Simulation summary

Q: What does DFT (LDA) give for Ni5Pt [P-6m2, hexagonal] (biaxially strained by +1.5% in the (0001) plane) (remark: doubtful)?
A: The strain energy is 5.862 meV atom⁻¹.

Q: What does DFT-r2SCAN give for GaAl2InAs2Sb2 [Pm, monoclinic] (biaxially strained by -1.5% in the (010) plane)?
A: The cell volume per atom is 26.8 Å^3/atom.

Task: estimate the PET-OMat-S (machine-learned potential) result for Cu4Pt [I4/m, tetragonal].
Answer: cell volume per atom 12.7 Å^3/atom

Q: What does LDA (VWN) give for TiSnTaSe6 [P3m1]?
A: The calculated VBM–CBM gap is 0.00 eV.

Task: estimate the DFT-HSE06 result for VMgO3 [Cmcm, orthorhombic] (biaxially strained by -0.8% in the (100) plane) (remark: without LO-TO splitting).
Answer: top zone-centre optical mode 1034 cm^-1

Task: estimate the r²SCAN+rVV10 result for D019 WCo3 [P63/mmc] (-3% biaxial strain in the (0001) plane).
Answer: net magnetic moment μ 0.43 Bohr magnetons per atom

Task: estimate the DFT-r2SCAN result for BiInY6CO [F-43m, cubic].
Answer: average DOS within approximately ±0.4 eV of the Fermi level 0.608 states/eV per atom, largest normal-mode wavenumber at the simulation cell's Brillouin-zone center 456.1 cm^-1 and mixing enthalpy with respect to Fm-3m Y6InBiO2 and Fm-3m Y6InBiC2 -24.91 meV atom⁻¹

Task: estimate the PET-OMAD-S (machine-learned potential) result for In4AuNi [P4/mmm, tetragonal].
Answer: elastic Debye temperature θ_D 215.3 K

Task: estimate the DFT-r2SCAN result for Cd3Zn2Te5 [R3m].
Answer: calculated direct band gap 1.202 eV
Experimentally, Zn0.40Cd0.60Te (alloy, F-43m) has a band gap of 1.84 eV (film, 4.5 K, exciton photoluminescence plus binding energy).

Q: What does DFT-r2SCAN give for magnesium cyanamide (MgCN2) [R-3m, rhombohedral]?
A: The lattice parameter a is 3.264 Å, the c is 14.12 Å, the ρ is 2.459 g cm⁻³, the mean distance to the closest neighbouring atom is 1.467 Å, the minimum first-shell distance around C is 1.223 Å and the largest C–ligand distance in the first coordination shell is 1.223 Å.
Experimentally, MgCN2 (R-3m) has a = 3.273, c = 14.128 Å (powder X-ray diffraction).

Task: estimate the DFT-r2SCAN result for K2SnBr4 [C2/m].
Answer: hole effective mass (harmonic mean over directions) 1.014 mₑ

Task: estimate the PET-OMat-S (machine-learned potential) result for Zr4Fe2Ni2Bi3Sb [C2].
Answer: formation energy -0.42 eV atom⁻¹

Task: estimate the r²SCAN+rVV10 result for LuGaTe3 [Cmc21].
Answer: CBM effective mass 0.26 mₑ

Task: estimate the DFT-PBEsol result for Sc2Zn3O6 [R3m, rhombohedral] (remark: doubtful).
Answer: c-axis lattice thermal conductivity at 300 K 5.865 W/(m·K)

Task: estimate the DFT-HSE06 result for Ir2LaSrP2 [P-3m1, trigonal].
Answer: average DOS within approximately ±0.2 eV of the Fermi level 0.651 states/eV per atom, Hill shear modulus 40.98 GPa, Hill Young's modulus E_H 109.9 GPa, C11 215.2 GPa, C12 138.6 GPa and C13 63.56 GPa

Task: estimate the DFT-HSE06 result for AgTbTe2 [P-421m, tetragonal].
Answer: largest atomic spin magnetic moment 5.914 μB

Task: estimate the vdW-DF3-opt2 result for thallium(I) fluoride (TlF) [P4/nmm, tetragonal] (remark: without LO-TO splitting).
Answer: top zone-centre optical mode 209 cm^-1

Task: estimate the DFT (LDA) result for NbSi [Pm-3m] (remark: doubtful: it includes the strain energy of another functional's geometry).
Answer: energy difference ΔE with respect to the Cmcm phase 374.7 meV atom⁻¹

Task: estimate the LDA (VWN) result for YScNb2Ge2 [P4mm].
Answer: average DOS within approximately ±0.2 eV of the Fermi level 1.071 states/eV per atom

Q: What does PBEsol+DMFT give for Ni2LuGe2 [Fmmm, orthorhombic]?
A: The long-time d-shell moment in the paramagnet (maximum over sites) is 0.071 μB, the maximum instantaneous local moment of a d shell is 0.983 μB and the effective mass enhancement is 1.202.

Q: What does rVV10 give for SiBr2Cl [C2/m, monoclinic] (pressure: 1.5 GPa)?
A: The wavenumber of the lowest-lying optical phonon at the Brillouin zone centre (negative if imaginary) is 31.35 cm^-1.

Q: What does DFT-r2SCAN give for CuPt7 [Fm-3m, cubic]?
A: The formation energy is -0.09 eV atom⁻¹.

Q: What does EAM (force field) give for Ni5Au [P4/mmm] (remark: without LO-TO splitting)?
A: The top zone-centre optical mode is 292 cm^-1.

Q: What does DFT-r2SCAN give for wurtzite zinc sulphide [P63mc, hexagonal] (uniaxial strain ∥ [1-100]: +1.5%)?
A: The cell volume per atom is 19.7 Å^3/atom.
In experiments on unstrained ZnS (P63mc), the volume is 19.81 Å³/atom (diffraction).